First-principles data

Fe in Fm-3m, #225 (ferromagnetic) was studied in GGA-PBEsol, where its average volume per atom equals 10.0 Å3/atom. Measurements on Fe (Fm-3m) find a volume of 11.58 Å³/atom (diffraction).

ordered Zr0.5Ti0.5Si0.5Ge0.5 in Pm, #6 (under 12 GPa) was studied in PET-OMAD-S (machine-learned potential), where its average volume per atom equals 15.0 Å3/atom.

Al in Im-3m, #229 was studied in MACE-MPA-0 (machine-learned potential), where its average volume per atom equals 16.8 Å3/atom. In the lab, Al (Fm-3m) shows a volume of 16.60 Å³/atom (diffraction).

ordered W0.5Mo0.5Se2 in P-6m2, #187 (ε_[0001] = -1.5%, uniaxial) was studied in PBE+D3(BJ), where its mean strain normal to the load axis equals 0.099 %.

Within GGA-PBE, ordered BeZnS1.5Se0.5 in P3m1, #156 is found to have a lattice constant a of 3.698 Å, a c-axis lattice parameter of 12.23 Å, a crystallographic density Dx of 3.715 g/cm3 and an average distance from each atom to its closest neighbor of 2.208 Å.

SSeZr in P3m1, #156 was studied in PBE+D3(BJ), where its shear modulus (VRH average) equals 26.71 GPa, its Hill-averaged Young's modulus equals 64.82 GPa, its elastic modulus C11 equals 123.3 GPa, its elastic modulus C12 equals 25.17 GPa and its elastic modulus C13 equals 9.30 GPa.

Within GGA-PBEsol, IrSi4Ti3 in Pm, #6 ((001) in-plane biaxial strain of +1%) is found to have an average volume per atom of 14.3 Å3/atom.

SnPtTe4 in C2/m was studied in optB88-vdW, where its E_form equals -0.19 eV/atom.

Within PBE+U, CoF4KLi in P63, #173 is found to have an average volume per atom of 17.4 Å3/atom.

Within GGA-PBEsol, AlCHfTa in P-3m1, #164 is found to have an E_form of -0.65 eV/atom.

CGaNb2 MAX phase in P63/mmc, #194 was studied in GGA-PBE, where its average volume per atom equals 14.6 Å3/atom.

Within GGA-PBE, Ni3Pr2Sn6 in I4mm, #107 is found to have a lattice constant a of 4.455 Å and a c-axis lattice parameter of 25.61 Å.

CuNaS4Y2 in Cmcm, #63 was studied in GGA-PBE, where its theoretical E_gap equals 0.90 eV.

HfSiO4 in Cmmm (-3% biaxial strain in the (001) plane, other dimensions held) was studied in PET-OMAD-S (machine-learned potential), where its E_strained − E_unstrained equals 35.64 meV per atom and its average in-plane stress (tensile positive) equals -20.33 GPa.

Na2YTe2F in Cmmm was studied in GGA-PBE, where its bulk elastic modulus equals 36 GPa.

Within EAM (force field), CrB-type NiZr ((001) in-plane biaxial strain of -0.8%) (remark: doubtful: it relaxed to a cell whose proportions differ from the given one's by over 8%) is found to have an average volume per atom of 15.7 Å3/atom. In experiments on unstrained NiZr (Cmcm), the volume is 16.65 Å³/atom (diffraction).